With HSE06, we obtain for cubic RuYNaH₆ [F4̄3m, No. 216] an electron effective mass of 0.67 m_0. Calculations on cubic PtCo₃N [Pm3̄m, No. 221] (biaxial ε∥ = +2%, (001) plane) with r2SCAN+rVV10 yield a magnetic moment of 1.1 μB per atom. Calculations on orthorhombic Al₂In₂NP₃ [Amm2, No. 38] (biaxial ε∥ = -3%, (001) plane) with PBEsol (remark: without LO-TO splitting) yield a highest Γ-point phonon frequency of 592 cm⁻¹. Calculations on monoclinic ordered Lu₂Te₀.₅S₂.₅ [Pm, No. 6] with r2SCAN yield a ΔHf of -2.1 eV atom⁻¹. With HSE06, we obtain for rhombohedral Li₄KNBr₂ [R3̄m, No. 166] a calculated VBM–CBM gap of 2.1 eV. Calculations on K2TiH5 [P4/mmm] with HSE06 yield a magnetic moment of 0.0 μB per atom. Calculations on hexagonal GaFe₃Si₂ [P6/mmm, No. 191] with BEEF-vdW yield a magnetic moment of 0.0 μB per atom. With SG4, we obtain for trigonal In₆P₃AsSb₂ [P3m1, No. 156] (uniaxial [11̄00] strain of -1.5%) an energy difference ΔE with respect to the unstrained lattice of 1.122 meV/atom and a uniaxial normal stress (compression negative) of -0.912 GPa. With SevenNet-l3i5+D3(BJ) (machine-learned potential), we obtain for rhombohedral ZnPbSeTe [R3m, No. 160] a ΔHf of -0.4 eV atom⁻¹. Calculations on tetragonal Sn₂AuCu₂Ag [I4mm, No. 107] with PET-OMat-S (machine-learned potential) yield a K0 of 80 GPa. With vdW-DF2, we obtain for In3GaBi4 [P-4m2] a volume per atom of 43 Å^3/atom. Calculations on cubic Al₂MgCa [Fm3̄m, No. 225] with MS2 (remark: doubtful: it includes the strain energy of another functional's geometry) yield a ΔHf of -0.1 eV atom⁻¹. Calculations on monoclinic ordered Pb₂CdSe₀.₅S₁.₅Te [Cm, No. 8] with PBEsol yield a K0 of 58 GPa. As measured, OsB2 (Pmmn) has a resistivity of 36 μΩ cm (orthorhombic, ceramic, 300 K, four-probe ac resistivity). With r2SCAN, we obtain for orthorhombic OsB₂ an electrical resistivity at 300 K of 26 μΩ·cm. With r2SCAN, we obtain for KCaBr3 [Cmcm] (-2.25% biaxial strain in the (001) plane, other dimensions held) a calculated VBM–CBM gap of 5.1 eV. With optB88-vdW, we obtain for orthorhombic Zr₄N₃ [Cmmm, No. 65] a volume per atom of 14 Å^3/atom. With HSE06, we obtain for MoPd3 [R-3m] (+6.75% shear strain between [1-100] and [11-20]) (remark: without LO-TO splitting) a highest Γ-point phonon frequency of 243 cm⁻¹. Calculations on orthorhombic ScLaGe₂ [Amm2, No. 38] with MS-B86bl (remark: doubtful: it includes the strain energy of another functional's geometry) yield a ΔHf of -0.8 eV atom⁻¹. With r2SCAN, we obtain for monoclinic ordered Ta₅Mo₀.₅W₀.₅ [C2/m, No. 12] (biaxial ε∥ = +0.75%, (001) plane) a lowest zone-center optical phonon frequency (negative if imaginary) of 64.65 cm⁻¹. With r2SCAN, we obtain for VMoIrCu [Pmmm] a volume per atom of 14 Å^3/atom. With r2SCAN, we obtain for SnGe2SiO8 [C2/m] (remark: without LO-TO splitting) a highest Γ-point phonon frequency of 850 cm⁻¹. Calculations on tetragonal AgBa₂ [I4/mcm, No. 140] with r2SCAN (remark: without LO-TO splitting) yield a highest Γ-point phonon frequency of 83 cm⁻¹. Calculations on orthorhombic BaTeI [Immm, No. 71] with TASK yield a calculated VBM–CBM gap of 1.8 eV. Calculations on tetragonal GaRu₂Sc₃ [P4/mmm, No. 123] with HSE06 yield a ΔHf of -0.8 eV atom⁻¹. Calculations on tetragonal AuMnSc₂C [P4/mmm, No. 123] (at p = 6 GPa) with MACE-MPA-0 (machine-learned potential) (remark: not the ground state) yield a volume per atom of 15 Å^3/atom. With MACE-MPA-0 (machine-learned potential), we obtain for tetragonal In₂ZnNb [P4/mmm, No. 123] a ΔHf of 0.1 eV atom⁻¹. Calculations on monoclinic SnSi₆C [Pm, No. 6] (biaxial ε∥ = -0.75%, (100) plane) with WC yield a volume per atom of 18 Å^3/atom. With r2SCAN, we obtain for Nb5Ag [Cmmm] (-1.5% uniaxial strain along [100]) a lowest zone-center optical phonon frequency (negative if imaginary) of 100.3 cm⁻¹. Calculations on AuAl [P213] (on the lattice of PdAl) with EAM (force field) (remark: without LO-TO splitting) yield a highest Γ-point phonon frequency of 288 cm⁻¹. With HSE06, we obtain for tetragonal HgPt₂Fe [P4/mmm, No. 123] a magnetic moment of 1.0 μB per atom. With PBEsol, we obtain for cubic GeP₂ [Pa3̄, No. 205] a calculated density of 4.270 g/cm^3, a mean nearest-neighbour (NN) spacing of 2.261 Å, an a-axis lattice constant of 5.938 Å and a ⟨dNN⟩ for P of 2.137 Å. With HISS+SOC, we obtain for tetragonal WTi₂B₂ [P4/mbm, No. 127] a D(E) averaged from about 0.2 eV below to about 0.2 eV above EF of 0.332 states/eV per atom.